Experiment gives DyVO4 (I41/amd) a band gap of 3.65 eV (powder, diffuse reflectance). Within hybrid DFT (HSE06), DyVO4 (I41/amd) (remark: 4f levels left out) is found to have a calculated bandgap of 4.5 eV.
Na2HgSiSe4 (I-4) was studied in r2SCANh, where its calculated bandgap equals 2.6 eV.
Measurements on NaBiS2 (alloy, Fm-3m) find a band gap of 1.4 eV (nanostructure, optical absorption). sodium bismuth sulfide (R-3m, No. 166) was studied in hybrid DFT (HSE06), where its calculated bandgap equals 2.1 eV.
Cd1 Mg3 S4 (Pmn21, No. 31) was studied in r2SCAN+rVV10, where its calculated bandgap equals 3.4 eV.
tantalum borate (I41/amd, No. 141) was studied in PBE0, where its calculated bandgap equals 6.0 eV.
In the lab, HoFeO3 (Pnma) shows a band gap of 2.07 eV (orthorhombic GdFeO3-type perovskite, powder, 300 K, UV-Vis-NIR absorption). holmium orthoferrite (Pnma, No. 62) was studied in hybrid DFT (HSE06) (remark: 4f levels left out), where its calculated bandgap equals 3.6 eV.
F6 Ir1 Ni1 (R-3, No. 148) was studied in DFT (r2SCAN), where its calculated bandgap equals 0.5 eV.
Measurements on MgSnN2 (alloy, Fm-3m) find a band gap of 2.3 eV. Within hybrid DFT (HSE06), orthorhombic magnesium tin nitride is found to have a calculated bandgap of 2.3 eV.
In experiments on Zn2SiO4 (willemite, R-3), the band gap is 5.4 eV. zinc silicate-II was studied in DD-r2SCANH with spin-orbit coupling, where its calculated bandgap equals 6.4 eV.
Within hybrid DFT (HSE06), Be1 Cd1 Te2 (Pna21, No. 33) is found to have a calculated bandgap of 2.7 eV.
sodium tetrachloroindate (C2/m, No. 12) was studied in hybrid DFT (HSE06), where its calculated bandgap equals 4.5 eV.
Na2 Se3 Zr1 (C2/m, No. 12) was studied in QSGW, where its calculated bandgap equals 3.0 eV.
Cd4 Se3 Te1 (R3m, No. 160) was studied in r2SCAN+rVV10, where its calculated bandgap equals 0.5 eV.
Cu1 Ga1 Hg2 S4 (I-4, No. 82) was studied in r2SCANh, where its calculated bandgap equals 0.8 eV.
Li2 Si1 Sr1 Te4 (I-42m, No. 121) was studied in DFT (r2SCAN), where its calculated bandgap equals 1.0 eV.
Within hybrid DFT (HSE06), Y6MoO12 (R-3) is found to have a calculated bandgap of 3.6 eV.
When CaGdAlO4 (I4/mmm) is measured, the band gap is 4.5 eV (single crystal). CALGO (I4mm, No. 107) was studied in hybrid DFT (HSE06), where its calculated bandgap equals 5.0 eV.
Cd1 Hg2 Se3 (Imm2, No. 44) was studied in hybrid DFT (HSE06), where its calculated bandgap equals 0.4 eV.
Ge2 Te3 (P-31m, No. 162) was studied in HSE06+D3, where its calculated bandgap equals 0.0 eV.
Within hybrid DFT (HSE06), Pd2 Te3 Tl1 (P-3m1, No. 164) is found to have a calculated bandgap of 0.0 eV.
La2CuInSe5 (Pnma) was studied in DD-RSH-CAM with spin-orbit coupling, where its calculated bandgap equals 1.5 eV.
TaAs6O12 (R-3) was studied in DFT (r2SCAN), where its calculated bandgap equals 0.0 eV.
Within DD-r2SCANH with spin-orbit coupling, PtSnS (P213) is found to have a calculated bandgap of 1.1 eV.
La2 O5 Zr1 (Pnma, No. 62) was studied in hybrid DFT (HSE06), where its calculated bandgap equals 5.6 eV.
Within r2SCAN+rVV10, Au3 K2 P2 Rb1 (R-3m, No. 166) is found to have a calculated bandgap of 1.3 eV.
Experimentally, MgAl2S4 (Pnma) has an optical gap of 4.33 eV (at 13 K, by optical absorption, on a single crystal). Within hybrid DFT (HSE06), MgAl2S4 (R-3m) is found to have a calculated bandgap of 3.0 eV.
As1 S4 Th5 (Immm, No. 71) was studied in DFT (r2SCAN), where its calculated bandgap equals 0.0 eV.
Ni1 O10 Te2 V2 (P-1, No. 2) was studied in hybrid DFT (HSE06), where its calculated bandgap equals 3.0 eV.
TiGaAl2 (P4/mmm) was studied in DFT (r2SCAN), where its calculated bandgap equals 0.0 eV.
Cd1 Mg4 Te5 (P3m1, No. 156) was studied in HSEsol, where its calculated bandgap equals 2.4 eV.
Ga4 In2 O9 (C2/m, No. 12) was studied in hybrid DFT (HSE06), where its calculated bandgap equals 3.6 eV.
lanthanum gallium garnet (Ia-3d, No. 230) was studied in TASK, where its calculated bandgap equals 4.8 eV.